When shcherbinaite (V₂O₅) (+1% biaxial strain in the (001) plane) is calculated with r2SCAN meta-GGA, the volume is 13 Å³ per atom. In experiments on unstrained V2O5 (Pmmn), the volume is 12.65 Å³/atom (diffraction).